Simulation summary

Q: What does r²SCAN+rVV10 give for BK₃Se₃ (space group P2₁/m)?
A: The E_f is -1.1 eV atom⁻¹.

Q: What does r²SCAN+rVV10 give for BaPbBr4 (space group Pmn21)?
A: The net spin moment is 0.0 μ_B/atom.

Task: estimate the r2SCAN meta-GGA result for Bi₆Cr₃Cs₃SbSn₂ (space group Pm).
Answer: E_f -0.1 eV atom⁻¹

Q: What does DFT (PBE) give for AgAlSiS4 (space group I-4)?
A: The mass per unit volume is 3.05 g/cm3, the decomposition energy (negative if stable) is 19 meV/atom and the cohesive energy Ec is 3.96 eV atom⁻¹.

Q: What does r2SCAN meta-GGA give for AgBaC₄Na (space group R3m)?
A: The E_f is 0.3 eV atom⁻¹.

As measured, RbF (Fm-3m) has a band gap of 10.3 eV.
Q: What does r²SCAN+U+rVV10 give for B1 rubidium fluoride?
A: The computed energy band gap is 6.3 eV.

Task: estimate the r2SCAN meta-GGA result for Ag₂P₂Th (space group P3̄m1).
Answer: E_f -0.8 eV atom⁻¹

Task: estimate the r²SCAN+rVV10 result for cesium tetrabromoaluminate (space group I4₁/a).
Answer: computed energy band gap 4.9 eV

When FeF3 (R-3c) is measured, the volume is 12.98 Å³/atom (diffraction).
Task: estimate the PBE+U result for rhombohedral iron trifluoride (space group R3̄c).
Answer: volume 14 A^3/atom

Task: estimate the r²SCAN+rVV10 result for AgAsCa (space group P6̄2m).
Answer: bulk modulus B0 70 GPa

Task: estimate the HSE06 hybrid DFT result for AlNaNi₂O₆ (space group C2/m).
Answer: computed energy band gap 2.7 eV

Task: estimate the HSE06 hybrid DFT result for sodium metaphosphate (space group C2).
Answer: net spin moment 0.0 μ_B/atom

Q: What does r2SCAN meta-GGA give for Cs2AgInI6 (space group Fm-3m)?
A: The mass per unit volume is 4.92 g/cm3, the decomposition energy (negative if stable) is 36 meV/atom and the cohesive energy Ec is 2.46 eV atom⁻¹.

Task: estimate the r2SCAN meta-GGA result for Be₂FeZr (space group R3̄m).
Answer: modulus of elasticity in shear 65 GPa and Young's modulus 165 GPa

Q: What does r2SCAN meta-GGA give for Al₃Ca₂Mn₅ (space group I4/mmm)?
A: The energy gain of noncollinear order over the lowest collinear state is 43.0 meV per magnetic atom, the energy gain of noncollinear order at fixed geometry is 35.5 meV per magnetic atom, the noncoplanar energy gain ΔE vs. the lowest collinear or coplanar spin arrangement is 0.0 meV per magnetic atom, the stabilization energy of the most stable spin configuration found, collinear or not, relative to the trial's own configuration is 43.0 meV per magnetic atom, the angle between the nearest non-collinear spins is 136 degrees and the m_net per magnetic atom (spins free to rotate) is 1.46 μB.

Measurements on Na2W2O7 (Cmce) find a formation enthalpy of -574.8 kcal/mol (298 K).
Q: What does r2SCAN meta-GGA give for Na2W2O7 (space group Fd-3m)?
A: The E_f is -2.0 eV atom⁻¹.